Within PET-OMAD-S (machine-learned potential), Mg6Ga3Si2Ge in C2 (-0.8% biaxial strain in the (001) plane) is found to have a strain energy of 0.931 meV atom⁻¹ and a mean in-plane stress σ∥ (positive = tensile) of -0.983 GPa.
Within HSE, NbAg4 in I4/m is found to have a mean atomic volume of 17.4 Å³ per atom.
Zr2CoSi2 in C2/m (+1.6% uniaxial strain along [010]) was studied in HSE, where its wavenumber of the lowest-lying optical phonon at the Brillouin zone centre (negative if imaginary) equals 127.8 cm-1.
Within GGA-PBEsol, trigonal Al2GaN3 in P3m1 (-2% uniaxial strain along [0001]) is found to have a strain energy of 5.558 meV atom⁻¹ and a uniaxial stress (tension positive) of -7.929 GPa.
tetragonal Ba2SeH2 in I4/mmm (+1% biaxial strain in the (100) plane) was studied in WC, where its mean atomic volume equals 23.7 Å³ per atom.
Within GGA-PBEsol, orthorhombic Ag3Sb in Pmmn is found to have a ΔHf of 0.02 eV atom⁻¹. As measured, it has a formation enthalpy of -0.5199 kJ/mol (powder).
Within MACE-MPA-0 (machine-learned potential), monoclinic Tl2NaKO2 in Cm is found to have a mean atomic volume of 23.1 Å³ per atom.
Within r²SCAN, triclinic AuSbS2 in P-1 is found to have a conduction-band effective mass of 0.38 m_e.
B2 MnPd in Pm-3m (+2% biaxial strain in the (110) plane) was studied in r2SCAN+rVV10 (remark: not the ground state; doubtful), where its average vF equals 5.600 10⁵ m/s.
orthorhombic SnWO4 (+1.5% biaxial strain in the (001) plane, other dimensions held) was studied in HSE, where its wavenumber of the lowest-lying optical phonon at the Brillouin zone centre (negative if imaginary) equals -43.30 cm-1.
NaAgCdGeSe4 in I-4 (-0.5% uniaxial strain along [100]) was studied in HSE, where its wavenumber of the lowest-lying optical phonon at the Brillouin zone centre (negative if imaginary) equals 33.28 cm-1.
Within Stillinger-Weber (force field), rhombohedral ZnCd6Te7 in R3m (remark: without LO-TO splitting) is found to have a highest phonon wavenumber at q = 0 (without LO–TO splitting) of 259 cm-1.